SevenNet-l3i5 (machine-learned potential) run on MoGeSi (P4/mmm) finished: volume per atom = 14.6 Å3/atom
WC run on CsSnF3 (cesium tin fluoride) (Pm-3m) finished: volume per atom = 20.7 Å3/atom [experiment: CsSnF3 (P21/c): volume 22.72 Å³/atom (296 K, diffraction)]
DFT (PBE) run on LiNaO2 (lithium sodium oxide) (P4/mmm) finished: volume per atom = 11.6 Å3/atom
DFT-LDA run on CdAlS2Cl (P2/m), at 3 GPa finished: volume per atom = 20.4 Å3/atom
DFT-LDA run on In2NSb (R3m) finished: volume per atom = 23.4 Å3/atom
DFT (r2SCAN) run on ScBa2Cu3O7 (scandium barium copper oxide) (Pmmm), under 8 GPa pressure finished: volume per atom = 12.0 Å3/atom
rigid-ion Morse (force field) run on Ba4CaO5 (I4/mmm), +0.8% biaxial strain in the (100) plane finished: volume per atom = 19.7 Å3/atom
DFT-LDA run on α-NiS (P63/mmc) finished: volume per atom = 12.4 Å3/atom [experiment: volume 13.60 Å³/atom (diffraction)]
DFT (PBE) run on tetragonal YC2, under biaxial strain of +2% in the (100) plane finished: volume per atom = 14.4 Å3/atom [experiment: unstrained YC2 (I4/mmm): volume 13.95 Å³/atom (diffraction)]
DFT (PBEsol) run on Li2NbBiO6 (lithium niobium bismuth oxide) (R-3), under biaxial strain of +2.4% in the (0001) plane finished: volume per atom = 11.5 Å3/atom
DFT (PBEsol) run on Ni4N (nickel nitride) (P-43m) finished: volume per atom = 10.3 Å3/atom
DFT (PBEsol) run on MgInAlO4 (magnesium indium aluminum oxide) (R3m), uniaxial strain ∥ [0001]: -2.4% finished: volume per atom = 11.1 Å3/atom
DFT (PBE) run on B1 MgO, under biaxial strain of -1.6% in the (111) plane finished: volume per atom = 9.3 Å3/atom [experiment: unstrained MgO (Fm-3m): volume 9.34 Å³/atom (diffraction)]
vdW-DF run on BiMn2SbO6 (Cm) finished: volume per atom = 13.4 Å3/atom
PBE+D4 run on SrAuSi3 (strontium gold silicide) (I4mm) finished: volume per atom = 19.0 Å3/atom
PET-OMat-S (machine-learned potential) run on Y2ScAlN4 (yttrium scandium aluminum nitride) (R-3m), under biaxial strain of +1% in the (10-10) plane finished: volume per atom = 12.5 Å3/atom
DFT-LDA run on MgSnN2 (magnesium tin nitride) (R3m) finished: volume per atom = 13.7 Å3/atom
DFT (PBE) run on TaNbO4 (tantalum niobium oxide) (P-421m) finished: volume per atom = 12.0 Å3/atom
GFN1-xTB (tight binding) run on 4H-Cu (P63/mmc), uniaxial strain ∥ [11-20]: +0.5% finished: volume per atom = 14.0 Å3/atom [experiment: unstrained Cu (Fm-3m): volume 11.81 Å³/atom (diffraction)]
SevenNet-0 (machine-learned potential) run on Zn3S2Te (I-4m2), under biaxial strain of -1.5% in the (001) plane finished: volume per atom = 22.9 Å3/atom
PET-OMat-S (machine-learned potential) run on CoFe intermetallic (Cmmm), under 4 GPa pressure finished: volume per atom = 11.1 Å3/atom [experiment: CoFe (Pm-3m) at ambient pressure: volume 11.66 Å³/atom (diffraction)]
MACE-MPA-0 (machine-learned potential) run on IrCu3 (Cmmm) finished: volume per atom = 12.7 Å3/atom
GFN1-xTB (tight binding) run on GeSi2N4 (R3m), uniaxial strain ∥ [1-100]: -2.4% finished: volume per atom = 9.3 Å3/atom
DFT-LDA run on YCl (R-3m) finished: volume per atom = 25.5 Å3/atom
PBE+U run on FeI2O6 (P21) finished: volume per atom = 16.1 Å3/atom
DFT (PBEsol) run on Co2NiCu2Al5 (P4mm), -0.75% biaxial strain in the (001) plane finished: volume per atom = 11.9 Å3/atom
PET-OMAD-S (machine-learned potential) run on CdZn4Se5 (cadmium zinc selenide) (I-4m2), under biaxial strain of -1% in the (100) plane finished: volume per atom = 23.2 Å3/atom
DFT (r2SCAN) run on Y2Al3N5 (I4/mmm) finished: volume per atom = 11.3 Å3/atom
SevenNet-0 (machine-learned potential) run on Ru4GeSi (P-6m2) finished: volume per atom = 13.9 Å3/atom
DFT (PBEsol) run on Sc2RuBiO6 (scandium ruthenium bismuth oxide) (R3) finished: volume per atom = 12.4 Å3/atom
DFT (r2SCAN) run on VMoO5 (vanadium molybdenum oxide) (P4/n) finished: volume per atom = 13.2 Å3/atom [experiment: volume 13.30 Å³/atom (diffraction)]
EAM (force field) run on AgAl intermetallic (Pmmn), under biaxial strain of -1.2% in the (010) plane (remark: doubtful: it relaxed to a cell whose proportions differ from the given one's by over 8%) finished: volume per atom = 16.6 Å3/atom [experiment: unstrained AgAl (R-3m): volume 17.18 Å³/atom (diffraction)]